{"compound": "K₂CuVS₄", "space_group": "Fddd, #70", "method": "r²SCAN+rVV10", "pressure shift rate of the highest-frequency vibrational mode [cm-1/GPa]": 5.4, "Grueneisen coefficient of the highest-lying vibrational mode": 0.27, "min. Grüneisen γ (modes ≥ 50 cm-1)": 0.2, "modulus of volume elasticity [GPa]": 24}
{"compound": "La₄N₂S₃", "space_group": "Pnnm, #58", "method": "r²SCAN", "pressure shift rate of the highest-frequency vibrational mode [cm-1/GPa]": -1.3, "Grueneisen coefficient of the highest-lying vibrational mode": -0.11, "min. Grüneisen γ (modes ≥ 50 cm-1)": -3.4, "modulus of volume elasticity [GPa]": 44}
{"compound": "manganese bismuth telluride", "space_group": "R-3m, #166", "method": "r²SCAN+rVV10", "pressure shift rate of the highest-frequency vibrational mode [cm-1/GPa]": 3.0, "Grueneisen coefficient of the highest-lying vibrational mode": 0.60, "min. Grüneisen γ (modes ≥ 50 cm-1)": 0.3, "modulus of volume elasticity [GPa]": 31}
{"compound": "Zn₃MoN₄", "space_group": "Pmn2₁, #31", "method": "r²SCAN", "pressure shift rate of the highest-frequency vibrational mode [cm-1/GPa]": 3.3, "Grueneisen coefficient of the highest-lying vibrational mode": 0.63, "min. Grüneisen γ (modes ≥ 50 cm-1)": -0.6, "modulus of volume elasticity [GPa]": 161}
{"compound": "BiPO4", "space_group": "P21/m", "method": "r²SCAN", "pressure shift rate of the highest-frequency vibrational mode [cm-1/GPa]": 5.0, "Grueneisen coefficient of the highest-lying vibrational mode": 0.26, "min. Grüneisen γ (modes ≥ 50 cm-1)": -2.16, "modulus of volume elasticity [GPa]": 55, "experiment": "BiPO4 (monazite-type monoclinic (phase II), P21/c): bulk modulus = 101 GPa (300 K, high-pressure powder XRD)"}
{"compound": "tin niobate", "space_group": "C2/c, #15", "method": "r²SCAN", "pressure shift rate of the highest-frequency vibrational mode [cm-1/GPa]": 3.6, "Grueneisen coefficient of the highest-lying vibrational mode": 0.43, "min. Grüneisen γ (modes ≥ 50 cm-1)": -0.97, "modulus of volume elasticity [GPa]": 107}
{"compound": "4H-metallic silver", "method": "r²SCAN", "pressure shift rate of the highest-frequency vibrational mode [cm-1/GPa]": 4.5, "Grueneisen coefficient of the highest-lying vibrational mode": 2.80, "min. Grüneisen γ (modes ≥ 50 cm-1)": 2.1, "modulus of volume elasticity [GPa]": 103, "experiment": "Ag (fcc, Fm-3m): bulk modulus = 101 GPa (298 K)"}
{"compound": "Ba₂Ta₂O₇", "space_group": "Cmcm, #63", "method": "r²SCAN", "pressure shift rate of the highest-frequency vibrational mode [cm-1/GPa]": 5.7, "Grueneisen coefficient of the highest-lying vibrational mode": 0.62, "min. Grüneisen γ (modes ≥ 50 cm-1)": -0.2, "modulus of volume elasticity [GPa]": 94}
{"compound": "Ti₇TaN₈", "space_group": "Fm-3m, #225", "method": "r²SCAN", "remark": "In frozen waves, with the same functional and other k-points, the mode nearest to the one at 216 cm⁻¹ lies at 228, so that frequency is doubtful", "pressure shift rate of the highest-frequency vibrational mode [cm-1/GPa]": 3.5, "Grueneisen coefficient of the highest-lying vibrational mode": 1.68, "min. Grüneisen γ (modes ≥ 50 cm-1)": 1.11, "modulus of volume elasticity [GPa]": 301}
{"compound": "chalcopyrite-type CuPN₂", "method": "r²SCAN", "pressure shift rate of the highest-frequency vibrational mode [cm-1/GPa]": 4.0, "Grueneisen coefficient of the highest-lying vibrational mode": 0.88, "min. Grüneisen γ (modes ≥ 50 cm-1)": 0.3, "modulus of volume elasticity [GPa]": 221}
{"compound": "La₂OSeF₂", "space_group": "R-3m, #166", "method": "r²SCAN", "pressure shift rate of the highest-frequency vibrational mode [cm-1/GPa]": 2.3, "Grueneisen coefficient of the highest-lying vibrational mode": 0.45, "min. Grüneisen γ (modes ≥ 50 cm-1)": 0.11, "modulus of volume elasticity [GPa]": 97}
{"compound": "KBe₂B₃O₇", "space_group": "C2/c, #15", "method": "r²SCAN", "pressure shift rate of the highest-frequency vibrational mode [cm-1/GPa]": 6.0, "Grueneisen coefficient of the highest-lying vibrational mode": 0.19, "min. Grüneisen γ (modes ≥ 50 cm-1)": -0.31, "modulus of volume elasticity [GPa]": 47}